Computed values

trigonal BaSi2 in P-3m1; PBEsol; E_f: -0.44 eV atom⁻¹ [measured: BaSi2 (Pnma): formation enthalpy = -140 kJ/mol (powder, Knudsen effusion vapour pressures)]
Ca2ZnS3 in P-3m1; MACE-MPA-0 (machine-learned potential); E_f: -1.56 eV atom⁻¹
MnCoIn in I4mm; PBEsol; E_f: 0.11 eV atom⁻¹
TiMoReTe6 in P3m1; HSE06 (remark: doubtful: it includes the strain energy of another functional's geometry); E_f: -0.30 eV atom⁻¹
Ta3Ru2CN4 in P3m1; PBEsol; E_f: -0.39 eV atom⁻¹
Ni4Ru3Al in Pmmm; rMS-RPBEl (remark: doubtful: it includes the strain energy of another functional's geometry); E_f: -0.07 eV atom⁻¹
PbHfSiO5 in C2/c; MACE-MPA-0 (machine-learned potential); E_f: -2.85 eV atom⁻¹
YGaH4F2 in I4/mmm; PBEsol; E_f: -1.13 eV atom⁻¹
ordered Al0.2Sc0.8N in R-3m; PET-OMat-S (machine-learned potential); E_f: -1.79 eV atom⁻¹
RhPtAg2Al4 in P4mm; LDA (remark: doubtful: it includes the strain energy of another functional's geometry); E_f: -0.54 eV atom⁻¹
PdSe5 in C2/m; RPA@r2SCAN (remark: doubtful: it includes the strain energy of another functional's geometry); E_f: -0.07 eV atom⁻¹
ordered Ge0.5Sn0.25Si0.25P in I-4; PET-OMAD-S (machine-learned potential); E_f: 0.11 eV atom⁻¹